Calculated properties

compound & space group & theory & spin contribution to the Cr magnetic moment [μ_B] & expt. \\
\hline
delafossite PdCrO$_{2}$ & - & r2SCAN0 & 2.44 & ordered moment = 2.2 μB (delafossite, single crystal, for Cr, 2 K, single-crystal neutron diffraction) \\
MgCr2O4 & Fd-3m & r2SCAN+rVV10 & 2.40 & ordered moment = 2.2 μB (spinel, for Cr) \\